Simulation summary

corundum-type vanadium(III) oxide (R3̄c), under biaxial strain of +0.5% in the (112̄0) plane / r2SCAN / lattice constant a 4.991 Å / lattice constant c 14.11 Å / ρ_calc 4.938 g/cc / average nearest-neighbor distance 1.968 Å / shortest center-to-vertex distance in the V coordination polyhedron 1.967 Å / distance from V to its farthest first-shell neighbor 2.074 Å; vs expt.: unstrained V2O3 (R-3c): a = 4.954, c = 13.989 Å (295 K, powder XRD); unstrained V2O3 (corundum, R-3c): density 4.87 g/cm³ (given as specific gravity)